First-principles data

W13Ta13TiMnO77 (R3) / r2SCAN+rVV10 / average volume per atom: 15.2 Å³ per atom
elemental mercury (P6/mmm), without spin polarization / DFT-r2SCAN / average volume per atom: 26.4 Å³ per atom; vs experiment: Hg (P21/c): volume = 45.13 Å³/atom (diffraction)
KAs3O6 (P2_1) / HSEsol / average volume per atom: 19.0 Å³ per atom
potassium copper platinum sulfide (KCuPtS3) (Cmcm) / DFT-r2SCAN / average volume per atom: 20.6 Å³ per atom